First-principles data

Formula  Space group  Theory  Result  lab value
rhombohedral TiRh3  R-3m, No. 166  MS-PBEl  volume per atom 14.0 Å³ per atom  TiRh3 (Pm-3m): volume = 13.96 Å³/atom (diffraction)
KRbAl2S4  Pm  SevenNet-0 (machine-learned potential)  formation energy from the elements -1.29 eV atom⁻¹  -